Simulation summary

We ran r2SCAN on monoclinic Ag2CO3 (uniaxially strained by +1.5% along [100]) (remark: doubtful) and found that its harmonic mean of the directional hole effective masses is 1.143 m_e. We ran HSE06 on Pd6Te5S [R32] and found that its volume is 20.5 Å3/atom. We ran SCAN on Y2Pt6B [Fm-3m] (lattice parameters set to Sc2Pt6B values) and found that its density of states within about 0.2 eV of the Fermi energy is 0.611 states/eV per atom. We ran HSE06 on PdAl2 [Fm-3m] (-0.5% biaxial strain in the (110) plane) and found that its density of states within about 0.2 eV of the Fermi energy is 0.327 states/eV per atom, its average electron speed at the Fermi level is 12.46 10⁵ m/s, its E_strain is 0.544 meV/atom and its avg. in-plane stress (+ = tension) is -1.024 GPa. When Cu4P3Se4 [P-1] is calculated with PET-OMAD-S (machine-learned potential), the volume is 19.3 Å3/atom. When Fe2Pd7 [Fmmm] (FM state) is calculated with r2SCAN, the density of states within about 0.4 eV of the Fermi energy is 0.681 states/eV per atom, the spin polarization P close to the Fermi level is -50.98 % and the maximum local spin moment is 3.430 Bohr magnetons. When C3H9ClSi [P2_1/m] (biaxially strained by +3% in the (100) plane) is calculated with rVV10, the volume is 11.2 Å3/atom. In the lab, unstrained C3H9ClSi (P21/m) shows a volume of 11.72 Å³/atom (157 K, diffraction). We ran TASK on TcPdO4 [P2_1/c] (biaxially strained by +1.5% in the (001) plane) and found that its density of states within about 0.4 eV of the Fermi energy is 0.496 states/eV per atom.